Calculated properties

We ran PBE+D3(BJ) on the (110) surface of zinc-blende GaAs (F-43m) (6.1 Å film) and found that its E$_{vac}$ − E$_{VBM}$ is 4.98 eV. In experiments on it, the ionisation energy is 5.56 eV ((110) face). We ran HSE06@PBE on the (010) face of GaNbO$_{4}$ (Cmmm) (10.0 Å film) and found that its calculated E$_{g}$^dir is 3.651 eV.